First-principles data

rev-vdW-DF2 run on SrNiRuGe2 (F222) finished: N(E) within ~0.4 eV of E_F = 0.452 states/eV per atom
GGA-PBEsol run on FeGe2 (I4/mcm), Pd_Ge, 1 out of 16 finished: N(E) within ~0.4 eV of E_F = 0.557 states/eV per atom, spin polarization near E_F = -24.27 %, total spin moment per cell = 9.461 μ_B, largest on-site spin moment = 1.340 μ_B
GGA-PBEsol run on BaIr2B2 (I4/mmm) finished: unit-cell edge length a = 3.912 Å, lattice parameter c = 11.32 Å [experiment: a = 3.935 Å]
GGA-PBEsol run on ordered Hf0.5Ti0.5Ga (P4/mmm), W_Hf, 1 out of 8 finished: N(E) within ~0.4 eV of E_F = 0.632 states/eV per atom
r2SCAN+SOC run on Rh4InSn6(001) slab (I-42m), 14.5-Å-thick slab finished: WF = 4.69 eV
DFT-LDA run on PdSe6Cl2 (P21/c), As_Se (site 1 of 3), 1 out of 24 finished: total spin moment per cell = 1 μ_B, largest on-site spin moment = 0.587 μ_B
r2SCAN+rVV10 run on L12-ordered Fe3Pt, Ir_Pt, 1 out of 8 finished: N(E) within ~0.4 eV of E_F = 0.844 states/eV per atom, spin polarization near E_F = -73.41 %, total spin moment per cell = 74.97 μ_B, largest on-site spin moment = 3.098 μ_B
MVS run on B4CO4, slab cut parallel to the (110) plane, roughly 12 angstroms thick, using the ordered phase's crystallographic axes, outermost oxygen atoms replaced by sulfur finished: E_vac − E_CBM = 3.91 eV
r2SCAN+D3(BJ) run on TaW3S8 (Imm2), V_W× (site 2 of 2), supercell of 24 atoms finished: mean outward relaxation of the nearest neighbours around the defect = 0.056 Å, maximum atomic displacement in the host lattice = 0.127 Å
GGA-PBEsol run on In2TiO3(100) slab (Pnma), 12.0-Å-thick slab finished: E_vac − E_CBM = 3.64 eV
MS-PBEl run on Hf3TaSe8 (P-3m1) finished: N(E) within ~0.4 eV of E_F = 0.237 states/eV per atom
PET-OMAD-S (machine-learned potential) run on Ta16V2N9 (Cm), far configuration finished: defect–defect interaction energy (negative if attractive) = -0.043 eV
HSE run on K2Cd3SnP4(010) slab (Cm), 8.6-Å-thick slab finished: ionization energy = 4.53 eV
r²SCAN run on MgScTi4Ni6 (I4/mmm) finished: theoretical band gap E_g = 0.00 eV
HSE run on Ca3InN3 (P63/m), (0001) surface, 5.0 Å film finished: surface energy per unit area = 0.57 J/m^2
r²SCAN run on Gd3Ag3Si2Ge (P-62m) finished: magnetic moment per atom = 2.35 μ_B/atom
GGA-PBEsol run on HfZrNb2N4(11-20) slab (P3m1), 7.6-Å-thick slab finished: N(E) within ~0.2 eV of E_F = 0.694 states/eV per atom
HSE run on CsK3NiO4 (Cm) finished: largest on-site spin moment = 1.033 μ_B, ΔH_mix relative to Cs4NiO4 (C2/m) and K4NiO4 (C2/m) = 11.07 meV atom⁻¹
r²SCAN run on Y2PdAs2(10-10) slab (P63mc), 14.7-Å-thick slab finished: WF = 3.58 eV
rVV10 run on Zr8N3O2(110) slab (C2/m), 11.0-Å-thick slab (remark: doubtful: it includes the strain energy of another functional's geometry) finished: surface energy per unit area = 2.00 J/m^2
HSE run on KTlPb2Br6 (R3), Te substituting for Br (site 1 of 2), 1 in 18 finished: unit-cell edge length a = 8.094 Å, lattice parameter c = 20.78 Å, ⟨d⟩ from the doped site to its 4 NNs = 3.287 Å, volumetric strain based on volume per atom = 0.411 %
HSE run on Cs2SnCl4Br2(100) slab (I4/mmm), 3.8-Å-thick slab finished: E_vac − E_CBM = 3.60 eV
MACE-MPA-0 (machine-learned potential) run on UNCl(100) slab (P4/nmm), 3.8-Å-thick slab finished: surface energy per unit area = 0.42 J/m^2
SCAN+rVV10 run on c-In2O3, Ag_In (site 1 of 2), 1 out of 16 (remark: doubtful: it includes the strain energy of another functional's geometry) finished: energy of substitution = 4.98 eV
TASK run on wurtzite ZnTe (P63mc) finished: theoretical largest energy gap near the Fermi level = 2.648 eV, theoretical E_LUMO − E_HOMO = 2.648 eV [experiment: ZnTe (P63mc): band gap 2.3 eV (nanostructure, micro-photoluminescence of single nanowires at room temperature)]
rev-vdW-DF2 run on TlTe (C2/c) (remark: doubtful) finished: N(E) within ~0.4 eV of E_F = 0.286 states/eV per atom
optPBE-vdW run on Mg2La3In4 (C2/m) finished: N(E) within ~0.4 eV of E_F = 0.686 states/eV per atom
HSE run on K3HSe2O8 (C2/m) finished: ρ = 2.938 g/cm³, mean distance to the closest neighbouring atom = 1.780 Å, unit-cell edge length a = 10.64 Å, lattice constant b = 5.847 Å, lattice parameter c = 8.351 Å, angle between the a and c axes of the conventional cell = 118.5 degrees
r²SCAN run on Nb2W2Ge3Si5 (Pmm2), Nb_W× (next to 6 Ge and 4 Si), supercell of 24 atoms finished: mean outward relaxation of the nearest neighbours around the defect = 0.020 Å, maximum atomic displacement in the host lattice = 0.029 Å
GGA-PBEsol run on NaFeP(101) slab (P4/nmm), 13.1-Å-thick slab finished: surface energy per unit area = 1.33 J/m^2
rVV10 run on In3BiSb2S6 (Cm) finished: conduction-band effective mass = 0.43 mₑ
HSE run on Mg4CdZn3O8 (P3m1), Al_Zn (site 2 of 3), 1 out of 12 finished: theoretical largest energy gap near the Fermi level = 1.672 eV, theoretical E_LUMO − E_HOMO = 0.000 eV